{"compound": "MoReS₄", "space_group": "P-6m2", "method": "DFT-PBE", "remark": "doubtful: it includes the strain energy of another functional's geometry", "E_form [eV/atom]": -0.62}
{"compound": "CoPt₃GeSi₃", "space_group": "Pm", "system": "+1.5% [100] uniaxial strain", "method": "DFT-PBEsol", "computed band gap [eV]": 0.00}
{"compound": "Al3PAsSb", "space_group": "P3m1", "method": "GW (G₀W₀@PBE)", "computed smallest direct gap [eV]": 1.309}
{"compound": "W₂IrPt", "space_group": "Pmm2", "method": "TPSS", "electronic DOS in a window of about ±0.2 eV centered on the Fermi energy [states/eV per atom]": 0.477, "mean magnitude of the group velocity on the Fermi surface [10⁵ m/s]": 5.550}
{"compound": "SnSi₇", "space_group": "P-43m", "method": "PBE0", "computed smallest direct gap [eV]": 1.542}
{"compound": "BePd", "space_group": "Pm-3m", "system": "lattice parameters set to BeNi values", "method": "DFT-PBE", "remark": "without LO-TO splitting", "ω_max(Γ) [cm^-1]": 560}
{"compound": "MgSiO3", "space_group": "R32", "method": "DFT-PBE", "remark": "without LO-TO splitting", "ω_max(Γ) [cm^-1]": 801, "measured": "MgSiO3 (R-3): highest zone-centre phonon = 802 cm⁻¹ (powder, 293 K, Raman spectroscopy)"}
{"compound": "CuCd", "space_group": "Fd-3m", "method": "DFT-PBEsol", "average volume per atom [Å³/atom]": 15.6}